{"compound": "orthorhombic In2MnTeO8", "space_group": "Cmmm", "system": "(010) facet, 10.4 Å thick film", "method": "r2SCAN meta-GGA", "ionization potential (IP) [eV]": 7.4}
{"compound": "tetragonal BaCdBiF", "space_group": "P4/nmm", "system": "(100) facet, 6.9 Å thick film", "method": "rev-vdW-DF2", "ionization potential (IP) [eV]": 3.0}
{"compound": "TiMn2S6", "system": "neutral S vacancy (next to 2 Mn and 1 Ti) in a sheet, 27-atom cell", "method": "HSE06 hybrid DFT", "remark": "doubtful: the run may have ended in a false, metastable or unconverged electronic or spin state", "ionization potential (IP) [eV]": 5.9}
{"compound": "rhombohedral InSnBr3", "space_group": "R-3", "system": "(10-10) facet, 4.5 Å thick film", "method": "DFT (PBEsol)", "ionization potential (IP) [eV]": 5.8}
{"compound": "orthorhombic YMoN3", "space_group": "Ama2", "system": "(100) facet, 11.2 Å thick film", "method": "HSE06 hybrid DFT", "ionization potential (IP) [eV]": 5.1}
{"compound": "rhombohedral ordered Cd0.2Zn0.8Se0.8Te0.2", "space_group": "R3m", "system": "(11-20) facet, 4.1 Å thick film", "method": "SOGGA", "ionization potential (IP) [eV]": 5.7}
{"compound": "MgZn2P2", "system": "(11-20) film, thickness t ≈ 8 Å (ordered-cell indices), Cd substitution at the outermost Zn sites", "method": "optB88-vdW", "ionization potential (IP) [eV]": 4.4}
{"compound": "monoclinic lead hafnate", "space_group": "P2_1/m", "system": "(010) facet, 8.6 Å thick film", "method": "LAK", "ionization potential (IP) [eV]": 5.5}
{"compound": "orthorhombic Li4CuNBr2", "space_group": "Immm", "system": "(100) facet, 7.3 Å thick film", "method": "HISS+SOC", "ionization potential (IP) [eV]": 4.5}
{"compound": "ceria (cerium dioxide)", "space_group": "Fm-3m", "system": "(111) facet, 9.3 Å thick film", "method": "HSE06 hybrid DFT", "ionization potential (IP) [eV]": 7.2, "observed": "CeO2 (Fm-3m): ionisation energy 7.7 eV (film, (111) face, photoelectron spectroscopy)"}
{"compound": "magnesium acetylide", "system": "(110) film, about 14 Å thick, with germanium in place of the outermost carbon", "method": "WC", "ionization potential (IP) [eV]": 5.3}
{"compound": "FrRb2TaTe4", "space_group": "I-42m", "system": "(001) surface, 9.2 Å film", "method": "r2SCAN meta-GGA", "ionization potential (IP) [eV]": 5.0}
{"compound": "CsZnBr3", "space_group": "C2/m", "system": "(001) surface, 17.4 Å film", "method": "r2SCAN meta-GGA", "ionization potential (IP) [eV]": 6.5}
{"compound": "orthorhombic Ca2CdSb2", "space_group": "Pnma", "system": "(010) facet, 4.6 Å thick film", "method": "HISS+SOC", "ionization potential (IP) [eV]": 4.4}
{"compound": "triclinic SbBO3", "space_group": "P-1", "system": "sheet, 2 layers thick", "method": "HSE03", "ionization potential (IP) [eV]": 6.5}
{"compound": "tetragonal BaSrCa2Sb2O", "space_group": "I4mm", "system": "(100) facet, 9.6 Å thick film", "method": "HISS", "ionization potential (IP) [eV]": 2.8}